Task: estimate the HSE06+BSE result for O2 Se1 Y2 (P-3m1) (-2% strain applied along the [11-20] axis).
Answer: n at 589 nm including e–h interaction 2.407

Q: What does HSE06+BSE give for MgSiO3 post-perovskite (Cmcm) (-2% uniaxial strain along [010])?
A: The n at 589 nm including e–h interaction is 1.853.
When unstrained MgSiO3 (enstatite (orthorhombic)) is measured, the refractive index is 1.65 (at 589 nm, single value).

Q: What does HSE06+BSE give for B1 I1 Mg2 N2 (C2/c)?
A: The n at 589 nm including e–h interaction is 2.276.

Task: estimate the HSE06+BSE result for Br2 H1 K1 (I4/mcm).
Answer: n at 589 nm including e–h interaction 1.931

Task: estimate the HSE06+BSE result for Al2 Ga1 N3 (I-4m2).
Answer: n at 589 nm including e–h interaction 2.308
When Al2 Ga1 N3 (alloy, P63mc) is measured, the refractive index is 2.174 (film, in the basal plane, prism coupling at 632.8 nm).

Task: estimate the HSE06+BSE result for K2NiF4-type Ca2SiO4 (I4/mmm).
Answer: n at 589 nm including e–h interaction 1.964
Experiment gives Ca2SiO4 (β (larnite), P21/c) a refractive index of 1.715 (at 589 nm).

Task: estimate the G0W0+BSE result for Ga1 N1 (+1.2% strain applied along the [11-20] axis).
Answer: n at 589 nm including e–h interaction 2.532
When unstrained Ga1 N1 (P63mc) is measured, the refractive index is 2.33.

Q: What does HSE06+BSE give for Al1 Ga3 N4 (Amm2) (+3% strain applied along the [001] axis)?
A: The n at 589 nm including e–h interaction is 2.403.

Task: estimate the HSE06+BSE result for Lu1 O4 Sb1 (Cmmm).
Answer: n at 589 nm including e–h interaction 2.087

Task: estimate the HSE06+BSE result for Ge2 O6 Sc1 Ta1 (Amm2).
Answer: n at 589 nm including e–h interaction 2.376

Q: What does HSE06+BSE give for Mg3 O4 Zn1 (Cmmm) (under 6 GPa pressure)?
A: The n at 589 nm including e–h interaction is 1.893.

Q: What does HSE06+BSE give for c-BN (under +0.75% shear between [110] and [001])?
A: The n at 589 nm including e–h interaction is 2.248.
Measurements on unstrained BN (zincblende, F-43m) find a refractive index of 2.117 (visible range).